PBEsol predicts that blue gold (In2Au) (biaxial ε∥ = +1%, (001) plane) has a DOS within ~0.2 eV of EF of 0.351 states/eV per atom, a Fermi velocity averaged over the Fermi surface of 11.31 10⁵ m/s, a total energy per atom referenced to zero strain of 1.242 meV per atom and an average in-plane normal stress (+ tensile, − compressive) of 0.963 GPa. r2SCAN gives ordered Mg0.2Hg0.8S (I-4m2) a calculated energy band gap of 0.38 eV. PBE predicts that CrNbHfN3 (P3m1) (+2% uniaxial deformation along [0001]) has a DOS within ~0.2 eV of EF of 0.331 states/eV per atom, a spin polarisation near the Fermi level of -5.98 % and a highest spin magnetic moment among all atomic sites of 2.363 μB. PBE0 gives ScNbO4 (P-4m2) (at 9 GPa) a calculated energy band gap of 3.99 eV. In the lab, ScNbO4 (monoclinic wolframite-type, P2/c) at ambient pressure shows a band gap of 4.8 eV (powder, UV-vis diffuse reflectance). PBEsol predicts that BiLaO3 (R3c) (+2% uniaxial deformation along [0001]) has a cell length a of 6.208 angstrom, a cell length c of 15.12 angstrom, a mass density of 7.815 g/cm³, an average nearest-neighbor distance of 2.296 angstrom, a shortest La–neighbor distance in the first coordination shell of 2.369 angstrom and a distance from La to its farthest first-shell neighbor of 2.489 angstrom. PBE+D3+SOC predicts that Cd2SnGeO6 (R3) (+1% biaxial strain in the (0001) plane) has a calculated Eg (direct) of 0.420 eV. LDA predicts that ScP2S4I (P4/mmm) (remark: doubtful: it includes the strain energy of another functional's geometry) has a formation energy of -0.63 eV per atom. PBE gives Ni2Co2Fe3Mn (Fmmm) (biaxial ε∥ = +2%, (001) plane) a cell length a of 6.288 angstrom, a length of lattice vector b of 7.929 angstrom, a cell length c of 7.681 angstrom, a mass density of 7.939 g/cm³, an average nearest-neighbor distance of 2.482 angstrom and a shortest Ni–neighbor distance in the first coordination shell of 2.482 angstrom.